Fe3SnGe2 (P6/mmm) / r²SCAN / volume: 15.7 Å³/atom
rhombohedral PbSn(BO3)2 (No. 148) / HSE06 / volume: 12.2 Å³/atom
tetragonal NbBe16Sn7Ge8As32 (No. 81) / r²SCAN / volume: 21.0 Å³/atom
cubic GeSi26C27 (No. 216) / r²SCANh / volume: 10.3 Å³/atom
rhombohedral silver tin chloride (Ag2SnCl6) (No. 148) / r²SCAN+rVV10 / volume: 23.9 Å³/atom
monoclinic silver bismuth selenide (Ag3BiSe4) (No. 12) / r²SCAN / volume: 23.2 Å³/atom
cubic calcium aluminum oxide (Ca4Al6O13) (No. 217) / HSE06 / volume: 14.8 Å³/atom; vs measured: volume = 15.12 Å³/atom (diffraction)
hexagonal neodymium antimonide (Nd5Sb3) (No. 193) / r²SCAN / volume: 30.8 Å³/atom
monoclinic lutetium tin fluoride (LuSnF7) (No. 14) / r²SCAN / volume: 14.1 Å³/atom
TiMnSi2 (Pbam) / r²SCAN / volume: 13.2 Å³/atom
BaTi2O5 (C2) / r²SCAN / volume: 12.8 Å³/atom; vs measured: volume = 12.70 Å³/atom (293 K, diffraction)
monoclinic zinc tantalum oxide (Zn3Ta2O8) (No. 15) / r²SCAN+rVV10 / volume: 12.1 Å³/atom; vs measured: volume = 12.26 Å³/atom (diffraction)
monoclinic sodium hafnium telluride (NaHf3Te6) (No. 12) / r²SCAN+rVV10 / volume: 31.2 Å³/atom
YAg8Ga7O16 (P1) / r²SCANh / volume: 14.0 Å³/atom
VIr31 (Pm-3m), no spin / r²SCAN / volume: 14.2 Å³/atom
orthorhombic lead titanium oxide (Pb2TiO4) (No. 62) / r²SCANh / volume: 17.7 Å³/atom
Bi3Se4 (R-3m) / vdW-DF-cx / volume: 28.3 Å³/atom; vs measured: volume = 29.67 Å³/atom (diffraction)
triclinic magnesium cadmium tin oxide (Mg8Cd7SnO16) (No. 2) / r²SCANh / volume: 11.3 Å³/atom
Mo / LDA / volume: 15.1 Å³/atom; vs measured: volume = 15.57 Å³/atom (diffraction)
Ta16H (P-4m2), no spin / r²SCAN / volume: 17.1 Å³/atom
tetragonal Hf24SnSi7O64 (No. 111) / r²SCAN / volume: 10.6 Å³/atom
HfTa2Se6 (C2/m) / r²SCAN+rVV10 / volume: 23.0 Å³/atom
InMo3S3 (P63/m) / r²SCAN / volume: 20.8 Å³/atom
orthorhombic zirconium tin selenide (ZrSnSe4) (No. 44) / r²SCAN / volume: 27.8 Å³/atom
orthorhombic MgPd4Ag intermetallic (No. 65) / r²SCAN / volume: 15.4 Å³/atom
triclinic Bi3SbO7 (No. 2) / r²SCAN / volume: 15.0 Å³/atom; vs measured: volume = 14.88 Å³/atom (diffraction)
rhombohedral Fe6Ga intermetallic (No. 166) / r²SCAN / volume: 11.9 Å³/atom
rhombohedral magnesium tin oxide (MgSnO3) (No. 161) / HSE06 / volume: 11.1 Å³/atom
tetragonal chromium hafnium tin fluoride (Cr8Hf7SnF48) (No. 139) / r²SCAN+U / volume: 17.2 Å³/atom
tetragonal zirconium titanium germanide (ZrTi2Ge) (No. 82) / r²SCAN / volume: 18.4 Å³/atom
orthorhombic YTh4 intermetallic (No. 71) / r²SCAN / volume: 32.3 Å³/atom
In32CP31 (P-43m) / r²SCAN+rVV10 / volume: 25.1 Å³/atom